DFT results

DFT-PBEsol run on tetragonal intermetallic PdTl₂ (space group I4/mcm) finished: volume = 21.7 Å³ per atom [expt.: volume = 21.58 Å³/atom (diffraction)]
MACE-MPA-0 (machine-learned potential) run on CoPt2Ni (space group R-3m) finished: volume = 13.7 Å³ per atom
PET-OMat-S (machine-learned potential) run on tetragonal intermetallic CoNi₃Cu₂ (space group P4mm) finished: volume = 11.1 Å³ per atom
DFT (r2SCAN) run on ZrMoSi (space group Pnma) finished: volume = 16.9 Å³ per atom
DFT (r2SCAN) run on monoclinic Hf₃C₂N (space group C2/m) finished: volume = 12.1 Å³ per atom
r2SCAN+SOC run on monoclinic intermetallic La₂Ir₂Ga₃ (space group C2/m) finished: volume = 20.7 Å³ per atom
hybrid DFT (HSE06) run on triclinic KAgReBr₃Cl₃ (space group P1) finished: volume = 32.3 Å³ per atom
DFT (r2SCAN) run on monoclinic intermetallic Cr₃FeCo₈ (space group Cm) finished: volume = 10.2 Å³ per atom
DFT-PBEsol run on orthorhombic intermetallic Zr₂V₃IrGa₂ (space group Imm2) finished: volume = 15.5 Å³ per atom
r2SCAN+rVV10 run on Ti3Pt2NiSi3 (space group P3m1) finished: volume = 15.9 Å³ per atom
PET-OMat-S (machine-learned potential) run on tetragonal intermetallic Fe₃Co₃Pd (space group I4mm) finished: volume = 12.1 Å³ per atom
DFT (r2SCAN) run on rhombohedral In₅N₃As₂ (space group R3̄m) finished: volume = 16.5 Å³ per atom
SCAN+rVV10 run on tetragonal intermetallic Ti₈AgAuGa₆ (space group I4/mmm) (remark: doubtful: the cell may not be fully relaxed) finished: volume = 15.4 Å³ per atom
DFT-PBEsol run on Al4InGaN2As4 (space group Cm) finished: volume = 19.0 Å³ per atom
DFT-PBEsol run on zincblende BePo finished: volume = 24.6 Å³ per atom
MACE-MPA-0 (machine-learned potential) run on tetragonal zinc hafnium nitride ZnHfN₂ (space group I4̄2d) finished: volume = 13.7 Å³ per atom